DFT results

Tl3As2Cl9 in P-1, NM calculation by r2SCAN+rVV10 => theoretical density 4.46 g/cc, atomisation energy per atom 2.78 eV/atom
CsRbCa2F6 in Fm-3m by r2SCAN0 => E_f -3.8 eV/atom
NaSrCo2F7 in Imma, element: Na by DFT (r2SCAN) => E_hull after complete Na extraction 61 meV atom⁻¹
KAg2PS4 in I-42m by hybrid DFT (HSE06) => calculated band gap 2.2 eV; vs measured: optical gap 2.92 eV (at an unstated temperature, from a Tauc plot)